Calculated properties

With DFT-PBEsol, we obtain for Zn_Ag in Pt3Ag [I4/mmm, #139] (1 in 8) a substitution energy of -1.37 eV.
With DFT-PBEsol, we obtain for a (11-20)-oriented Mn4AuC2As surface [P-6m2, #187] (5.9 Å film) a net moment of 1.14 μB per atom.
Calculations on a (001)-oriented VTaO4 surface [P21/c, #14] (5.0 Å film) with DFT-r2SCAN yield a surface energy of 1.38 J/m².
Calculations on Cu2HgSiS2Se2 [C2, #5] with DFT-HSE06 yield a theoretical widest gap near the Fermi level of 1.290 eV and a theoretical gap between filled and empty levels of 1.290 eV.
Calculations on Hf_Nb (site 1 of 2) in NbSe2 [P63/mmc, #194] (1 in 12) with r²SCAN+rVV10+SOC yield a density of states within about 0.4 eV of the Fermi level of 0.587 states/eV per atom.
With DFT-HSE06, we obtain for a (010)-oriented Au4CuGa surface [Cmmm, #65] (21.7 Å film) (remark: doubtful) a work function of 4.82 eV.
With DFT-PBEsol, we obtain for Pt_Li in Cs2LiPO4 [Cmc21, #36] (1 in 4) a substitution energy of 5.91 eV.
With mBEEF, we obtain for the (110) surface of SnSe [I4/mmm] (6.0 Å film) an ionization potential of 4.45 eV. In experiments on SnSe (orthorhombic (GeS-type, Pnma)), the ionisation energy is 4.92 eV ((100) face, XPS secondary cut-off).
With DD-r²SCANH, we obtain for PbFCl-type LaSF a theoretical widest gap near the Fermi level of 3.030 eV and a theoretical gap between filled and empty levels of 3.030 eV. In the lab, it shows a band gap of 2.8 eV (optical absorption edge).
Calculations on La3ZnN [R-3c, #167] with DFT-PBEsol yield a volume of 24.7 Å³ per atom.
Calculations on Ga2Te5 [I4/m, #87] with DFT (LDA) yield an energy of formation of -0.22 eV per atom.
With rSCAN, we obtain for Ru9Ir7 [P3m1] a density of states within about 0.4 eV of the Fermi level of 0.888 states/eV per atom.
Calculations on a (11-20)-oriented Ba2NH surface [P-3m1, #164] (5.8 Å film) with SCAN yield an ionization potential of 1.89 eV.
Calculations on Pb_In (next to 1 As and 3 P) in In2Ga4PAs5 [P3m1, #156] (1 in 8) with r²SCAN+rVV10 (remark: doubtful: the moment doesn't fit the electron count, so bands are partly filled on this k-mesh) yield a net spin moment of the cell of 0.556 μB and a largest spin moment on one atom of 0.079 μB.
With DFT-PBEsol, we obtain for a (10-10)-oriented Sr2Mg6Sn3 surface [P-62m, #189] (22.4 Å film) a work function of 3.46 eV.
With DFT-HSE06, we obtain for Hg_In in InSeS [P21/c, #14] (1 in 8) a theoretical widest gap near the Fermi level of 1.564 eV and a theoretical gap between filled and empty levels of 0.000 eV.
Calculations on a (100)-oriented Mg2CdZnSe4 surface [I-42m, #121] (14.8 Å film) with TM (remark: doubtful: it includes the strain energy of another functional's geometry) yield a surface energy of 1.13 J/m².
Calculations on a (100)-oriented BaMg2AuSi surface [I4mm, #107] (9.1 Å film) with r²SCAN+rVV10 yield a density of states within about 0.2 eV of the Fermi level of 0.462 states/eV per atom.
Calculations on Ag_Ni[0] in AgNi2GaF8 [Cmmm, #65] (24-atom cell) with DFT-r2SCAN yield a mean outward shift of the defect site's first shell of neighbours of 0.248 Å and a largest shift of a host atom of 0.621 Å.
With MS1, we obtain for Cu_Au in BaAgAuS2 [C2/m, #12] (1 in 6) (remark: doubtful: it includes the strain energy of another functional's geometry) a substitution energy of -0.08 eV.
Calculations on Pb_Ge (site 2 of 2) in Y2Ge [P31m, #157] (1 in 9) with DFT-HSE06 yield a density of states within about 0.4 eV of the Fermi level of 0.873 states/eV per atom.
Calculations on N_C (next to 3 Ta and 3 Ti) in TaTi2C3 [P-3m1, #164] (1 in 12) with DFT-HSE06 yield a substitution energy of -1.23 eV.
Calculations on W_As in Ag3AsO4 [P-43n, #218] (1 in 4) with MS-PBEl yield a substitution energy of -2.42 eV.
With DFT-r2SCAN, we obtain for V_Mg[0] in MgLaPd2Zn [I-4m2, #119] (25-atom cell) a density of states within about 0.4 eV of the Fermi level of 0.472 states/eV per atom.